Calculated properties

Formula  Space group  Case  observed  Method  Result
InGa2Al5N8  P-42m  -  -  PET-MAD-S 1.6 (machine-learned potential)  volume 11.2 Å³/atom
boron phosphide (BP)  P6_3/mmc  -  BP (F-43m): shear modulus 136 GPa, Young's modulus 362 GPa (polycrystal, nanoindentation), Poisson's ratio 0.19  rev-vdW-DF2  shear modulus (Hill average) 48.71 GPa; Young's modulus (Hill average) 119.5 GPa; energy relative to the P-6m2 structure -3.42 meV/atom; Poisson's ratio (Hill average) 0.227
Ga4TeSe2S  P3m1  P3m1 atomic arrangement with 0% mixed pairs  -  PBE0@PBE  calculated band gap 1.65 eV
wurtzite silicon carbide  -  -  electronic permittivity 6.51 (in the basal plane, long-wavelength limit of Cauchy fit to measured indices), refractive index 2.6686 (2H, at 500 nm); SiC (phase not stated): size of the birefringence 0.043 (single crystal, at 589 nm)  PBEsol  lowest optical phonon at the zone centre (negative if imaginary) 253.4 cm⁻¹; mean electronic relative permittivity 7.128; long-wavelength refractive index (mean over directions) 2.670; birefringence (extraordinary less ordinary index) 0.070